- Li3Ni2OsO6 (lithium nickel osmium oxide) (C2/m): r2SCAN+U shear modulus 66.7 GPa, Young's modulus 170 GPa, Poisson ratio 0.27, density 6.42 g/cm³, hydrostatic bulk modulus 122 GPa, universal anisotropy index 0.70
- Ba3Bi2 (P-3m1): r2SCAN+rVV10 shear modulus 12.4 GPa, Young's modulus 32.2 GPa, Poisson ratio 0.30, density 6.00 g/cm³, hydrostatic bulk modulus 26.2 GPa, universal anisotropy index 0.37
- Pt7AlSi2 (platinum aluminum silicide) (I4/mmm): r²SCAN shear modulus 78.4 GPa, Young's modulus 212 GPa, Poisson ratio 0.35, density 15.9 g/cm³, hydrostatic bulk modulus 235 GPa, universal anisotropy index 0.49
- Mn2YGeC (Cmcm): r²SCAN shear modulus 69.7 GPa, Young's modulus 169 GPa, Poisson ratio 0.21, density 6.26 g/cm³, hydrostatic bulk modulus 96.3 GPa, universal anisotropy index 0.29
- PuSO7Te (P21/c): r2SCAN+rVV10 shear modulus 38.2 GPa, Young's modulus 94.8 GPa, Poisson ratio 0.24, density 6.59 g/cm³, hydrostatic bulk modulus 56.3 GPa, universal anisotropy index 0.66
- YCI (C2/m): r2SCAN+rVV10 shear modulus 16.6 GPa, Young's modulus 42.4 GPa, Poisson ratio 0.28, density 5.14 g/cm³, hydrostatic bulk modulus 29.0 GPa, universal anisotropy index 2.1 [expt.: bulk modulus 37 GPa (layered monoclinic C2/m, 300 K, neutron powder diffraction under pressure)]
- SrMg3Si3 (Cmcm): r²SCAN shear modulus 45.6 GPa, Young's modulus 108 GPa, Poisson ratio 0.18, density 2.64 g/cm³, hydrostatic bulk modulus 57.0 GPa, universal anisotropy index 0.05
- TiIrAl5 (P4/mmm): r²SCAN shear modulus 72.4 GPa, Young's modulus 183 GPa, Poisson ratio 0.26, density 5.51 g/cm³, hydrostatic bulk modulus 128 GPa, universal anisotropy index 0.18
- Pt2Ge3 (platinum germanide) (P21/m): r²SCAN shear modulus 44.9 GPa, Young's modulus 120 GPa, Poisson ratio 0.33, density 11.1 g/cm³, hydrostatic bulk modulus 115 GPa, universal anisotropy index 1.9
- Ta3GaC (tantalum gallium carbide) (Cmcm): r²SCAN shear modulus 105 GPa, Young's modulus 274 GPa, Poisson ratio 0.30, density 14.2 g/cm³, hydrostatic bulk modulus 232 GPa, universal anisotropy index 1.4
- MgCd3Te4 (magnesium cadmium telluride) (Amm2): r2SCAN+rVV10 shear modulus 13.4 GPa, Young's modulus 36.3 GPa, Poisson ratio 0.35, density 5.28 g/cm³, hydrostatic bulk modulus 41.5 GPa, universal anisotropy index 1.0
- Bi2Se2S (Pnma): r2SCAN+rVV10 shear modulus 15.4 GPa, Young's modulus 40.4 GPa, Poisson ratio 0.31, density 7.47 g/cm³, hydrostatic bulk modulus 33.7 GPa, universal anisotropy index 4.4
- RhFeTeO6 (P42nm): r2SCAN+U shear modulus 93.7 GPa, Young's modulus 246 GPa, Poisson ratio 0.31, density 6.49 g/cm³, hydrostatic bulk modulus 215 GPa, universal anisotropy index 2.3
- Eu3GaP3 (europium gallium phosphide) (Cmce): r2SCAN+rVV10 shear modulus 33.1 GPa, Young's modulus 83.4 GPa, Poisson ratio 0.26, density 6.05 g/cm³, hydrostatic bulk modulus 57.6 GPa, universal anisotropy index 0.21
- C4H10DyN3O12 (P-1): r2SCAN+rVV10 shear modulus 10.2 GPa, Young's modulus 27.0 GPa, Poisson ratio 0.32, density 2.68 g/cm³, hydrostatic bulk modulus 22.3 GPa, universal anisotropy index 1.1
- NbNiRuIr (Pmmm): r²SCAN shear modulus 151 GPa, Young's modulus 385 GPa, Poisson ratio 0.27, density 13.3 g/cm³, hydrostatic bulk modulus 284 GPa, universal anisotropy index 0.48